Simulation summary

* HgMg$_3$S$_2$Te$_2$ (P3m1): PET-OMat-S (machine-learned potential) bulk modulus 40 GPa
* HfO$_6$Pb$_2$Zr (P4mm): PBEsol volume 14 Å³ per atom
* BaY$_2$Zr (P$\bar{6}$m2), uniaxially strained by +1% along [1$\bar{1}$00]: PBEsol lattice constant a 3.553 Å, lattice constant c 11.79 Å, density 5.274 g/cm³, mean distance to the nearest neighbour 3.318 Å, shortest distance from Ba to its first shell of neighbours 3.514 Å, longest distance from Ba to its first shell of neighbours 3.931 Å
* O$_5$TiW (Pmm2), using the SnWO$_5$ cell parameters: PBE hole mass (harmonic mean over directions) 2.396 m_e
* NbO$_{10}$Ta$_3$ (Cm), -1.5% isotropic strain within the (100) plane: PBEsol mean electron mass 0.76 electron masses
* Se$_4$SnTi, 2D slab: LDA (remark: doubtful) density of states within about 0.2 eV of the Fermi level 0.225 states/eV per atom
* GeO$_4$Si (C2), +1% isotropic strain within the (010) plane: PBE lattice constant a 9.086 Å, lattice constant b 5.085 Å, lattice constant c 8.576 Å, density 2.762 g/cm³, mean distance to the nearest neighbour 1.683 Å, shortest distance from O to its first shell of neighbours 1.623 Å
* AlBN$_2$ (Pmc2$_1$): GW (G0W0@PBE) computed smallest direct gap 6.218 eV
* Ba2TiRuO6 (P4/mmm): SevenNet-0 (machine-learned potential) shear modulus (Hill average) 74.63 GPa, Young's modulus (Hill average) 191.9 GPa, elastic constant C11 263.1 GPa, elastic constant C12 94.31 GPa, elastic constant C13 104.5 GPa, elastic constant C33 213.1 GPa
* Mg$_3$O$_5$Zn$_2$ (R$\bar{3}$m), +3% strain along [0001], no Poisson relaxation: MACE-MPA-0+D3(BJ) (machine-learned potential) energy relative to the unstrained cell 8.285 meV/atom, uniaxial stress, positive in tension 9.118 GPa
* hafnium(IV) telluride (Fd$\bar{3}$m): LDA volume 29 Å³ per atom
* SnMoS4 (P-6m2): r2SCAN+D3(BJ) volume 20 Å³ per atom
* Cd$_7$MgO$_8$ (P3m1): PBE+D3(BJ) (remark: doubtful: it includes the strain energy of another functional's geometry) energy of formation -1.3 eV per atom
* LaNbO$_6$Pb$_2$ (C2/m), using the Ba$_2$LaNbO$_6$ cell parameters: PBE mean distance to the nearest neighbour 2.180 Å, mean distance from the Pb site to its 5 nearest neighbours 2.638 Å
* SSeW (R3m): rev-vdW-DF2 computed smallest direct gap 1.811 eV [lab value: SSeW (alloy, P63/mmc): optical gap 1.77 eV (1 layer, micro-photoluminescence peak)]
* EuGaO$_3$ (C2/m): PBEsol energy of formation -2.4 eV per atom